When InLi in Fd-3m, cubic is calculated with optB86b-vdW, the wavenumber of the lowest-lying optical phonon at the Brillouin zone centre (negative if imaginary) is 127.6 cm⁻¹.

When O2Si in C2/m, monoclinic is calculated with PBEsol, the volume is 9.1 Å3/atom. In experiments on O2Si (P3221), the volume is 12.56 Å³/atom (diffraction).

When Ga2Sn2Te5 in P-3m1, trigonal is calculated with rev-vdW-DF2, the volume is 29.3 Å3/atom.

When Fe2Pt3Ni3 in Cmmm (at 20 GPa) is calculated with MACE-MPA-0 (machine-learned potential), the volume is 12.2 Å3/atom.

We ran HSE06@PBE on a 2D sheet of Mo2S3Se and found that its theoretical band gap Eg is 2.30 eV.

We ran PBE+U on NiO8SrV3 in R-3m, rhombohedral and found that its ΔHf is -2.41 eV per atom.

We ran EAM (force field) on FeNi5 in P-3m1, trigonal (remark: without LO-TO splitting) and found that its top zone-centre optical mode is 314 cm⁻¹.

We ran r2SCAN on InCuO in P4322 (at 4.5 GPa) and found that its (V − V0)/V0 is -6.894 %.

We ran HSEsol on Cd5S3Se2 in R3m, rhombohedral and found that its theoretical smallest direct gap is 1.492 eV.

When LaScAlN3 in P3m1 (on the lattice of YScAlN3) is calculated with r2SCAN, the average nearest-neighbour interatomic distance is 2.203 Å and the avg. NN distance at the La site (6 neighbors) is 2.450 Å.

We ran PBEsol on Hf2AlB2 in Cmmm and found that its volume is 13.0 Å3/atom.

We ran PET-OMat-S (machine-learned potential) on FeNi9Pt2 in P4/mmm, tetragonal and found that its ΔHf is -0.07 eV per atom.

We ran LDA on NaAg2BiS4 in I-42m and found that its ΔHf is -0.29 eV per atom.

We ran GW (G0W0 from PBE) on wurtzite AsGa and found that its theoretical band gap Eg is 1.18 eV. In experiments on AsGa (zincblende, F-43m), the band gap is 1.4 eV.

We ran PBE on Ge2HfTi in Cmmm, orthorhombic and found that its ΔHf is -0.45 eV per atom.

When CoGe in Pm-3m, cubic (lattice parameters set to CoFe values) is calculated with PBEsol, the average nearest-neighbour interatomic distance is 2.423 Å and the avg. NN distance at the Ge site (8 neighbors) is 2.423 Å.

We ran rev-vdW-DF2 on Mn3Sb2Ta3 in Pmm2, orthorhombic (+2.4% (010) biaxial strain) and found that its magnetic moment is 0.71 μB per atom.

When EuCo2Al9 in P6/mmm (+4.5% uniaxial strain along [1-100], other dimensions held) is calculated with PBE, the density of states within about 0.4 eV of the Fermi energy is 0.534 states/eV per atom, the spin polarization around the Fermi energy is 53.55 %, the maximum local spin moment is 6.610 Bohr magnetons, the strain energy is 15.46 meV atom⁻¹ and the applied uniaxial stress (σ > 0 for tension) is 6.198 GPa.

When S3SeSnW in P3m1, trigonal is calculated with PBE, the density of states within about 0.2 eV of the Fermi energy is 0.270 states/eV per atom.

When AsBrCdHg in R3m, rhombohedral (-3.6% [0001] uniaxial strain) is calculated with HSEsol, the theoretical band gap Eg is 0.00 eV.

When a sheet of WMoO6 (+1.6% biaxial strain in its plane) is calculated with PET-MAD-S 1.6 (machine-learned potential), the strain energy is 7.777 meV atom⁻¹ and the average in-plane stress (tensile positive) is 4.382 N/m.

When B2 CoGa (+3% (110) biaxial strain) is calculated with SevenNet-0 (machine-learned potential), the wavenumber of the lowest-lying optical phonon at the Brillouin zone centre (negative if imaginary) is 136.5 cm⁻¹.

We ran PBEsol on GeO4Si in P2_1/c, monoclinic (+1.5% [001] uniaxial strain) and found that its effective mass of electrons is 0.35 m_e.

We ran PBEsol on Ni2HfTiO6 in R3 (-1.6% biaxial strain in the (0001) plane) and found that its maximum local spin moment is 1.512 Bohr magnetons.